Calculated properties

crystal & space group & case & functional & result & lab value \\
\hline
GaTa2C MAX phase & - & - & r²SCAN & lattice constant a 3.108 Å; lattice constant c 13.58 Å; density 12.97 g/cm³; mean distance to the nearest neighbour 2.336 Å; shortest distance from C to its first shell of neighbours 2.179 Å; longest distance from C to its first shell of neighbours 2.179 Å & a = 3.1, c = 13.57 Å (MAX phase), density = 13.05 g/cm³ (theoretical density from lattice parameters) \\
RuSr2BaSb2O6 & No. 156 & - & r²SCAN & lattice constant a 5.708 Å; lattice constant c 6.787 Å; density 6.530 g/cm³; mean distance to the nearest neighbour 2.208 Å; shortest distance from Sb to its first shell of neighbours 2.025 Å; longest distance from Sb to its first shell of neighbours 2.053 Å & - \\
Ga2In2PSb3 & No. 166 & - & r²SCAN & lattice constant a 4.001 Å; lattice constant c 41.59 Å; density 6.611 g/cm³; mean distance to the nearest neighbour 2.795 Å & - \\
wolframite-type magnesium wolframate & No. 13 & +1.5% axial strain in the [100] direction & PBEsol & lattice constant a 4.759 Å; lattice constant b 5.651 Å; lattice constant c 4.916 Å; density 6.836 g/cm³; mean distance to the nearest neighbour 1.884 Å; shortest distance from W to its first shell of neighbours 1.806 Å & MgWO4 (wolframite, P2/c): a = 4.689, b = 5.675, c = 4.928 Å (powder x-ray diffraction, on the paper's own axes); unstrained MgWO4 (P2/c): density = 6.89 g/cm³ \\
SnCu2S2Te & No. 44 & - & r²SCAN & lattice constant a 4.032 Å; lattice constant b 11.90 Å; lattice constant c 5.649 Å; density 5.362 g/cm³; mean distance to the nearest neighbour 2.378 Å & - \\
CrW2TiN4 & No. 156 & - & r²SCAN & lattice constant a 2.838 Å; lattice constant c 22.06 Å; density 11.30 g/cm³; mean distance to the nearest neighbour 2.122 Å; shortest distance from Cr to its first shell of neighbours 2.036 Å; longest distance from Cr to its first shell of neighbours 2.124 Å & - \\
MnAg2SiS4 & No. 121 & ferromagnetic alignment & PBEsol & lattice constant a 5.367 Å; lattice constant c 11.39 Å; density 4.323 g/cm³; mean distance to the nearest neighbour 2.263 Å & - \\
Zn2IrSc3 & No. 123 & - & r²SCAN & lattice constant a 3.280 Å; lattice constant c 9.958 Å; density 7.097 g/cm³; mean distance to the nearest neighbour 2.834 Å & - \\
SnNiNa2O4 & No. 10 & ferromagnetic alignment & PBEsol & lattice constant a 5.335 Å; lattice constant b 3.138 Å; lattice constant c 5.651 Å; density 5.311 g/cm³; mean distance to the nearest neighbour 2.155 Å & - \\
YGaB6N8 & No. 25 & at p = 1 GPa & r2SCAN+rVV10 & lattice constant a 2.679 Å; lattice constant b 11.71 Å; lattice constant c 5.016 Å; density 3.540 g/cm³; mean distance to the nearest neighbour 1.524 Å; mean distance from the Y site to its 3 nearest neighbours 1.890 Å & - \\
Sc5P4S & No. 139 & at p = 3 GPa & r²SCAN & lattice constant a 3.712 Å; lattice constant c 26.23 Å; density 3.498 g/cm³; mean distance to the nearest neighbour 2.597 Å; shortest distance from Sc to its first shell of neighbours 2.585 Å; longest distance from Sc to its first shell of neighbours 2.665 Å & - \\
V4Pt5Pd & P4/mmm & - & r²SCAN & lattice constant a 2.698 Å; lattice constant c 19.52 Å; density 15.03 g/cm³; mean distance to the nearest neighbour 2.678 Å & - \\
NbPt3 & Pmmn & - & r²SCAN & lattice constant a 4.591 Å; lattice constant b 5.572 Å; lattice constant c 4.898 Å; density 17.98 g/cm³; mean distance to the nearest neighbour 2.780 Å; shortest distance from Pt to its first shell of neighbours 2.774 Å & a = 4.564, b = 5.534 Å (cell quoted from ICSD 645212, on the paper's own axes) \\
Mn4CsO5F & No. 115 & - & PBE+U & lattice constant a 4.122 Å; lattice constant c 8.743 Å & - \\
MoPSb & No. 36 & - & r²SCAN & lattice constant a 3.274 Å; lattice constant b 12.04 Å; lattice constant c 5.464 Å; density 7.670 g/cm³; mean distance to the nearest neighbour 2.506 Å; shortest distance from Sb to its first shell of neighbours 2.521 Å & - \\
GeBi2Sb2Te7 & P-3m1 & -1.5% uniaxial strain along [11-20] & rev-vdW-DF2 & lattice constant a 4.340 Å; lattice constant c 23.99 Å; density 6.972 g/cm³; mean distance to the nearest neighbour 3.050 Å; shortest distance from Bi to its first shell of neighbours 3.068 Å; longest distance from Bi to its first shell of neighbours 3.253 Å & - \\
Sn4SSe3 & No. 12 & - & r²SCAN & lattice constant a 13.98 Å; lattice constant b 4.224 Å; lattice constant c 7.304 Å; density 5.813 g/cm³; mean distance to the nearest neighbour 2.957 Å; β of the conventional cell 99.97 ° & - \\
Ba4TiRuO8 & Cmmm & -0.5% uniaxial strain along [010] & HSE06 & lattice constant a 5.701 Å; lattice constant b 13.12 Å; lattice constant c 5.698 Å; density 6.440 g/cm³; mean distance to the nearest neighbour 2.187 Å; shortest distance from Ba to its first shell of neighbours 2.724 Å & - \\
Pt4GeTe5 & No. 166 & - & r²SCAN & lattice constant a 3.977 Å; lattice constant c 48.21 Å; density 11.25 g/cm³; mean distance to the nearest neighbour 2.777 Å; shortest distance from Te to its first shell of neighbours 2.743 Å; longest distance from Te to its first shell of neighbours 2.915 Å & - \\
copper(II) tantalate & No. 136 & - & r²SCAN & lattice constant a 4.774 Å; lattice constant c 9.037 Å; density 8.410 g/cm³; mean distance to the nearest neighbour 1.989 Å; shortest distance from Cu to its first shell of neighbours 2.066 Å; longest distance from Cu to its first shell of neighbours 2.117 Å & - \\
NiPt6Fe & No. 123 & - & PBEsol & lattice constant a 3.840 Å; lattice constant c 7.655 Å; density 18.90 g/cm³; mean distance to the nearest neighbour 2.709 Å; shortest distance from Fe to its first shell of neighbours 2.708 Å; longest distance from Fe to its first shell of neighbours 2.715 Å & - \\
Mo2STe3 & No. 156 & (0001)-plane biaxial strain: +1% & rev-vdW-DF2 & lattice constant a 3.485 Å; lattice constant c 27.13 Å; density 7.059 g/cm³; mean distance to the nearest neighbour 2.645 Å; shortest distance from S to its first shell of neighbours 2.468 Å; longest distance from S to its first shell of neighbours 2.469 Å & - \\
cesium uranyl tetrachloride & No. 12 & (001)-plane biaxial strain: +0.75% & r²SCAN & lattice constant a 12.10 Å; lattice constant b 7.771 Å; lattice constant c 5.840 Å; density 4.175 g/cm³; mean distance to the nearest neighbour 2.519 Å; shortest distance from U to its first shell of neighbours 1.780 Å & Cs2UO2Cl4 (C2/m): a = 11.829, b = 7.648, c = 5.781 Å (single crystal, 100 K, single-crystal X-ray diffraction, on the paper's own axes) \\
C16H10HgN4O2 & No. 2 & - & rVV10 & lattice constant a 4.592 Å; lattice constant b 7.355 Å; lattice constant c 10.76 Å; density 2.399 g/cm³; mean distance to the nearest neighbour 1.207 Å & a = 4.555, b = 7.537, c = 10.635 Å (single crystal, 85 K, single-crystal X-ray diffraction, on the paper's own axes) \\